[SCAN] cubic LuAuSn (space group F-43m): computed band gap Eg = 0.20 eV
[HSE06@PBE] α-Si3N4, -2.4% biaxial strain in the (0001) plane: computed band gap Eg = 6.58 eV; vs observed: unstrained Si3N4 (P31c): optical gap = 5.6 eV (powder, diffuse reflectance edge)
[HSEsol] zinc-blende GaBi (space group F-43m), on the lattice of GaSb: computed band gap Eg = 0.00 eV
[PBEsol] Ti3Cu (space group Pm-3n): computed band gap Eg = 0.00 eV
[mBJ] tetragonal Y2CH2 (space group I-4m2): computed band gap Eg = 1.12 eV
[PBEsol] orthorhombic CrFeAs2 (space group Pmc21): computed band gap Eg = 0.00 eV
[r2SCAN] CaSnCuO3 (space group P4mm): computed band gap Eg = 0.00 eV
[HSE06@PBE] orthorhombic AlB3As4 (space group Imm2): computed band gap Eg = 1.11 eV
[PBE] cubic Pb2ZrSnO6 (space group Fm-3m): computed band gap Eg = 2.46 eV
[LDA] tetragonal La3Ti2RuO9 (space group P4/mmm), at 16 GPa: computed band gap Eg = 0.00 eV
[PBEsol] monoclinic ordered Si0.5Ge0.5 (space group Cc), -3% biaxial strain in the (010) plane, other dimensions held (remark: doubtful: the gap is so narrow that the bands may be crossed or inverted): computed band gap Eg = 0.05 eV; vs observed: Si0.5Ge0.5 (alloy, amorphous): optical gap = 1.43 eV (film, hydrogenated a-Si,Ge:H, about 50 at.% Ge, magnetron sputtered, Tauc plot)
[HSE06@PBE] monoclinic Ga6AlP2As5 (space group Cm), -0.5% uniaxial strain along [100] (remark: doubtful: the k-mesh, or the interpolation on it, may be too coarse): computed band gap Eg = 1.47 eV
[PBE+D3(BJ)] Ge5SiN8 (space group R-3m), +1% biaxial strain in the (0001) plane: computed band gap Eg = 2.21 eV
[PBE0] hexagonal Rb6AuCuO2 (space group P-6m2), +3.6% biaxial strain in the (0001) plane: computed band gap Eg = 2.60 eV
[LDA] tetragonal Au2PdIn (space group P4/mmm), -3% biaxial strain in the (001) plane, other dimensions held: computed band gap Eg = 0.00 eV
[rev-vdW-DF2] tetragonal ordered Ba0.5Sr0.5HfO3 (space group P4/mmm), +2.4% uniaxial strain along [001]: computed band gap Eg = 3.57 eV
[r2SCAN] monoclinic ZnI2O6 (space group P21), -0.75% biaxial strain in the (001) plane: computed band gap Eg = 3.64 eV; vs observed: unstrained ZnI2O6 (P21): band gap = 3.9 eV (powder, optical absorption edge)
[HSE06@PBE] Y2GeSiO7 (space group C2/m), -3% uniaxial strain along [100], other dimensions held: computed band gap Eg = 6.38 eV
[optB88-vdW] hexagonal Ti4AlC2As (space group P-6m2), +3% uniaxial strain along [1-100]: computed band gap Eg = 0.00 eV
[HSE06@PBE] ordered WSe1.5S0.5, 2D slab: computed band gap Eg = 2.08 eV
[SCAN] rhombohedral ordered Zr0.5Ti0.5O2 (space group R-3m): computed band gap Eg = 2.02 eV; vs observed: Zr0.5Ti0.5O2 (alloy, Pbcn): band gap = 3.65 eV (diffuse reflectance at room temperature)
[HSE06@PBE] tetragonal ZrSiO4 (space group P4/nbm), +1.5% shear strain between [100] and [001]: computed band gap Eg = 5.48 eV; vs observed: unstrained ZrSiO4 (I41/amd): band gap = 7.1 eV (estimate from synchrotron-excited luminescence spectra)
[GW (G0W0@PBE)] hexagonal ordered InSe0.5S0.5 (space group P-6m2): computed band gap Eg = 1.09 eV
[LDA] PbAs2S4 (space group Pnma): computed band gap Eg = 0.70 eV